First-principles data

* VSe2, sheet: rSCAN ionisation energy 5.96 eV
* ordered In₁.₅Ga₀.₅S₃ (R3), (0001)-plane biaxial strain: +3%: r2SCAN lattice parameter a 6.690 Å, unit cell dimension c 17.03 Å, density 4.579 g/cm³, nearest-neighbor distance averaged over all atoms 2.543 Å, smallest first-neighbour distance of indium 2.586 Å, longest In bond length in the first coordination shell 2.773 Å
* Ag₂TeO₃ (Pma2): r2SCAN+D3(BJ) average electron effective mass 0.72 m0
* wurtzite Si₀.₅Ge₀.₅ (P6₃mc), (0001)-plane biaxial strain: +3%: HSE06 theoretical minimum direct energy gap 0.546 eV
* cubic ReO₃: PBE lattice parameter a 3.775 Å, density 7.228 g/cm³, nearest-neighbor distance averaged over all atoms 1.888 Å; vs experiment: a = 3.734 Å (simple cubic), density = 7.38 g/cm³ (D0_9)
* In₂NP (P3m1): PET-OMat-S (machine-learned potential) min. optical phonon freq. at Γ (imag. as negative) 56.02 1/cm
* Na6Cl5I (Cmmm): HSE06@PBE theoretical E_g 5.70 eV
* NbW₂MoSe₈ (Pmm2): PBE+D3(BJ) E_f -0.66 eV/atom
* ReMoS2Te2 (P3m1), +1.6% biaxial strain in the (0001) plane, other dimensions held: PBE+D3(BJ) DOS within ~0.2 eV of E_F 0.478 states/eV per atom, elastic strain energy 5.381 meV atom⁻¹, average in-plane stress (tensile positive) 2.673 GPa
* LaGa₂ (P6/mmm), (0001) plane strained biaxially by +1.5%, remaining dimensions unchanged: PBEsol DOS within ~0.2 eV of E_F 0.558 states/eV per atom, average Fermi velocity 4.559 10⁵ m/s, elastic strain energy 6.445 meV atom⁻¹, average in-plane stress (tensile positive) 2.929 GPa
* Sr₂TiSnO₆ (P4/mmm): LAK (remark: doubtful: it includes the strain energy of another functional's geometry) E_f -3.02 eV/atom
* NbRu2Al (Fm-3m): PET-MAD-S 1.6 (machine-learned potential) polycrystalline shear modulus in the Voigt-Reuss-Hill approximation 113.5 GPa, isotropic Young's modulus in the Voigt–Reuss–Hill (VRH) scheme 288.8 GPa, single-crystal elastic constant C11 384.1 GPa, single-crystal elastic constant C12 124.5 GPa, single-crystal elastic constant C44 103.8 GPa, Voigt-Reuss-Hill Poisson ratio ν_VRH 0.272
* 3C-BaRuO₃: PBEsol net magnetic moment μ 0.25 μB/atom; vs experiment: saturation moment per atom = 0.16 μB (3C cubic perovskite)
* ordered Sn₀.₂Si₀.₈C (P3m1): PET-OMAD-S (machine-learned potential) (remark: without LO-TO splitting) highest Γ-point phonon frequency 897 1/cm
* La₂LuAlO₆ (C2/m), uniaxial strain ε = -0.8% along [001]: MACE-MPA-0+D3(BJ) (machine-learned potential) volume 12.5 Å³/atom
* Nb3W2Mo2 (Fmm2), +1.5% biaxial strain in the (001) plane: r2SCAN DOS within ~0.2 eV of E_F 0.642 states/eV per atom, elastic strain energy 6.617 meV atom⁻¹, average in-plane stress (tensile positive) 4.423 GPa